Simulation summary

RbNaGa2Br8 in R-3 by r2SCAN+rVV10 shifted to the HSE06 gap => refractive index at 589 nm (across c) 1.84, refractive index at 589 nm (along c) 1.83
Ca2Pt3In in R-3m by r²SCAN => states at Fermi level with spin-orbit coupling 0.47 per eV per atom
Nb₃V in Fm3̄m, no. 225 by r²SCAN => unscreened plasma energy of free electrons 4.36 eV, lowest plasmon 10.47 eV, plasmonic quality −ε1/ε2 at 633 nm 0.06, sunlight absorbed by an opaque piece 33 %, daylight through a 10 nm film 18 %, mean interband ε2 from 800 to 2500 nm 65
MgSn2Se4 in C2/m by r2SCAN+rVV10 => mean Bader basin volume (Mg) 6.3 Å³, mean Bader basin volume (Sn) 22.9 Å³, mean Bader basin volume (Se) 30.8 Å³
CoLa₂MgZn in P4/mmm, no. 123 by r²SCAN => interband ε2 (0.5 eV) 89, interband ε2 (0.75 eV) 58, interband ε2 (1 eV) 36, interband ε2 (1.25 eV) 26, interband ε2 (1.5 eV) 28, interband ε2 (2 eV) 14
gamma-BiB3O6 in P21/c by r²SCAN => gap slope with pressure 33.4 meV/GPa, calculated gap slope with log volume -4.79 eV, hydrostatic bulk modulus 143 GPa [measured: BiB3O6 (C2): bulk modulus 38 GPa (high-pressure powder XRD)]
LuAgSn in P63mc by r²SCAN => states at Fermi level with spin-orbit coupling 0.13 per eV per atom
CrFO in Cmcm, no. 63 by r2SCAN+U+rVV10 => Curie temperature 75 K, mean field temperature 138 K, Curie Weiss temperature 138 K, magnon bandwidth 39 meV
BNb₂S MAX phase by r²SCAN => unscreened plasma energy of free electrons 4.95 eV, least unscreened plasma energy over polarisations 4.22 eV, lowest plasmon 22.43 eV, sunlight absorbed by an opaque piece 44 %, daylight through a 10 nm film 33 %, width of hyperbolic range 0.00 eV
Al₅La₂Pt₃ in Ibam, no. 72 by r²SCAN => reflectance (450 nm) 48 %, reflectance (550 nm) 46 %, reflectance (633 nm) 47 %, reflectance (650 nm) 48 %
CdI2-type I₂Mg by r2SCAN shifted to the HSE06 gap with spin–orbit coupling => refractive index at 589 nm (across c) 2.15, refractive index at 589 nm (along c) 2.11
AgCl₄Mn in C2/c, no. 15 by r2SCAN+U+rVV10 => energy above hull 38 meV/atom, density 3.69 g/cm³